DFT results

Compound  Symmetry  System  Theory  V/N [Å³/atom]  expt.
monoclinic Li3CoF5  P21, no. 4  -  r2SCAN+U  9.3  -
orthorhombic Sc2Au  Pnma, no. 62  -  PBEsol  20.7  -
tetragonal NaMg4V3O12  I-42d, no. 122  -  r2SCAN  11.3  volume = 11.45 Å³/atom (diffraction)
orthorhombic NaCaSb  Pnma, no. 62  -  r2SCAN  31.5  -
monoclinic K2PtO3  C2/m, no. 12  -  r2SCAN  14.1  -
triclinic Y5RuGa  P-1, no. 2  -  r2SCAN  27.4  -
Ca3Ag7Ga2  C2/m  no spin  r2SCAN  20.6  -
monoclinic Ba5Sb2Te5F6  Cm, no. 8  -  rev-vdW-DF2  27.9  -
tetragonal Nb2CN  I41/amd, no. 141  -  r2SCAN  11.0  -
tetragonal Li2Mg2In  I4/m, no. 87  -  r2SCAN  19.7  -
monoclinic Cs3Tl5  C2/c, no. 15  -  r2SCAN  44.8  -
InGeP  P3m1  -  r2SCAN  24.9  -
monoclinic RbTe4  P21/c, no. 14  -  r2SCAN+rVV10  37.5  -
NaMg(CO3)F  P-6  -  r2SCAN  11.3  -
NaCa2ScO4  Cmmm  -  r2SCAN+rVV10  12.7  -
cubic NaSrHfSbO6  F-43m, no. 216  -  r2SCAN  13.0  -
hexagonal AcAlS3  P63/mmc, no. 194  -  r2SCAN  20.9  -
cubic RbKCl2  Fm-3m, no. 225  -  r2SCAN+rVV10  27.8  -
tetragonal CuIn2  P4/mmm, no. 123  -  r2SCAN  20.4  -
tetragonal RaBrF  P4/nmm, no. 129  -  r2SCAN  27.6  -
tetragonal Ra2IrH4  I4/mmm, no. 139  -  PBEsol  18.7  -
orthorhombic CuC4N3  Ima2, no. 46  -  r2SCAN+D4  13.6  -
hexagonal KZrS2  P63/mmc, no. 194  -  r2SCAN  22.5  -
orthorhombic SrPdZn2  Cmcm, no. 63  -  r2SCAN  21.6  -
cubic LiHg2Tl  Fm-3m, no. 225  -  r2SCAN  23.8  -
trigonal YThCCl2  P3m1, no. 156  -  r2SCAN+rVV10  22.9  -
rhombohedral HgHf(BO3)2  R-3, no. 148  -  r2SCAN  11.2  -
tetragonal CaTiN2  P4/nmm, no. 129  -  r2SCAN+rVV10  13.3  CaTiN2 (Pmmn): volume = 13.41 Å³/atom (293 K, diffraction)
tetragonal TaW4  I4/m, no. 87  -  r2SCAN  16.2  -
rhombohedral CsBeBr3  R3m, no. 160  -  r2SCAN  35.4  -
double perovskite K2NaAlH6  -  -  r2SCAN+rVV10  12.8  -
tetragonal TiSiAs  P4/nmm, no. 129  -  rev-vdW-DF2  15.7  -